Computed values

PET-OMAD-S (machine-learned potential) predicts that GeSi₃ (space group P4̄m2, tetragonal) ((001)-plane biaxial strain: -0.75%) has an energy relative to the unstrained cell of 0.977 meV/atom and a mean in-plane stress, positive in tension of -1.024 GPa.
HSE06 gives CoPt₈ (space group I4/mmm, tetragonal) (+1.5% biaxial strain in (001), no Poisson relaxation) a density of states within about 0.2 eV of the Fermi level of 0.587 states/eV per atom, a spin polarisation near the Fermi level of -7.70 % and a largest spin moment on one atom of 2.542 μB.
PET-OMat-S (machine-learned potential) gives MgAg₂SiSe₄ (space group I4̄, tetragonal) a lowest optical phonon at the zone centre (negative if imaginary) of 29.01 cm⁻¹, a mean lattice thermal conductivity at 300 K of 0.570 W/(m K), a lattice thermal conductivity across the c axis at 300 K of 0.574 W/(m K), a lattice thermal conductivity along the c axis at 300 K of 0.562 W/(m K) and a mean lattice thermal conductivity at 300 K with a single isotope of each element of 0.578 W/(m K).
HSE06 predicts that Cu₂ZnBr₄ (space group P4̄2m, tetragonal) has a calculated band gap of 2.77 eV.
PBEsol predicts that Hf₂WNi (space group P4/mmm, tetragonal) (using the Ti₂WNi cell parameters) has a calculated band gap of 0.00 eV.
r²SCAN gives HgGa₂S₂Se₂ (space group C2, monoclinic) (P = 1 GPa) a change in volume of -2.308 %.
PBEsol predicts that ScZr₄TiSi₄ (space group P4/m, tetragonal) has an energy of formation of -0.91 eV/atom.
r²SCAN predicts that LaReSi₂ (space group Cmcm, orthorhombic) (using the LaMnSi₂ cell parameters) (remark: without LO-TO splitting) has a top optical phonon of 414 cm-1.
HSE06 predicts that Zr₂InN MAX phase (under uniaxial strain of +1.5% in the [0001] direction, other dimensions fixed) (remark: without LO-TO splitting) has a top optical phonon of 521 cm-1.
HSE06 predicts that LaIrPt (space group Imma, orthorhombic) has a lowest optical phonon at the zone centre (negative if imaginary) of 59.31 cm⁻¹.
PBEsol+D3(BJ) gives Ba3CaTe4 (space group Cmmm) an energy of formation of -1.83 eV/atom.
rev-vdW-DF2 predicts that Hf₂In₂N (space group R3̄m, rhombohedral) has an energy of formation of -0.94 eV/atom.
vdW-DF-C09 gives MoNi5 (space group Cmmm) (remark: doubtful: it includes the strain energy of another functional's geometry) an energy of formation of -0.06 eV/atom.
AM05 predicts that K₃O₄Br (space group I4/mmm, tetragonal) has a volume of 23.2 Å³/atom.
HSEsol predicts that Nb₂Ga₃Pd₃ (space group C222, orthorhombic) has a density of states within about 0.4 eV of the Fermi level of 0.553 states/eV per atom and a highest zone-centre vibration of the computed cell of 246.3 cm⁻¹.
rVV10 gives P4Se4Br3Cl (space group Cm) a bulk modulus of 22 GPa.
evGW0@r²SCAN gives Ca₂MgSe₃ (space group P3̄m1, trigonal) (using the Ca₂MgS₃ cell parameters) a calculated smallest direct gap of 4.752 eV.
HSEsol gives In₂AuAg (space group Fm3̄m, cubic) (remark: doubtful) a mean Fermi velocity of 13.67 10⁵ m/s.
PET-OMat-S (machine-learned potential) predicts that PtS (space group P42/mmc) (+2% uniaxial strain along [100], other dimensions held) has an energy relative to the unstrained cell of 4.092 meV/atom and a uniaxial stress, positive in tension of 3.491 GPa.
PBEsol gives Mg₂PbSe₄ (space group I4̄2m, tetragonal) (remark: doubtful) a static permittivity of 12.2.
r²SCAN gives CoNi₃Al₂ (space group P2/m, monoclinic) a net moment of 0.43 μB/atom.
r²SCAN gives Ti₆ZnSi (space group Pm3̄, cubic) a density of states within about 0.2 eV of the Fermi level of 1.052 states/eV per atom.
rev-vdW-DF2 predicts that In3Te4 (space group R-3m) (+1.5% uniaxial strain along [1-100], other dimensions held) has a calculated band gap of 0.00 eV.
SG4 predicts that PbAl₂S₄ (space group I422, tetragonal) has an energy of formation of -0.87 eV/atom.
MACE-MPA-0+D3(BJ) (machine-learned potential) predicts that Sr₂SeTe (space group R3̄m, rhombohedral) has an energy of formation of -1.95 eV/atom.
rev-vdW-DF2 gives TaTiCN (space group R3m) a resistivity times mean free path, ρλ (in the basal plane) of 7.094 10⁻¹⁶ Ω m² and a resistivity times mean free path, ρλ (along c) of 13.40 10⁻¹⁶ Ω m².
PBEsol gives SrH4O2BrCl (space group Cm) a bulk modulus of 13 GPa.
PBEsol gives H₂CdO₂ (space group Cm, monoclinic) (+3% biaxial strain in (001), no Poisson relaxation) (remark: without LO-TO splitting) a top optical phonon of 3641 cm-1. Measurements on unstrained H2CdO2 (P-3m1) find a highest zone-centre phonon of 3607 cm⁻¹ (powder, infrared absorption).
vdW-DF2 gives iron monoboride (FeB) (space group Cmcm, orthorhombic) a net moment of 0.71 μB/atom. In experiments on FeB (FeB type, Pnma), the saturation moment per atom is 0.56 μB (bulk magnetic measurements).
PBEsol predicts that Ba₄Tl₃InP₄ (space group Cm, monoclinic) has a calculated band gap of 0.76 eV.
PBEsol predicts that LaBN₂ (space group R3̄m, rhombohedral) (-2.25% biaxial strain in (101̄0), no Poisson relaxation) has an energy relative to the unstrained cell of 14.09 meV/atom and a mean in-plane stress, positive in tension of -6.272 GPa.
PBEsol gives La₂PtSe (space group R3̄m, rhombohedral) a phonon-limited resistivity at 300 K of 45.4 μΩ cm.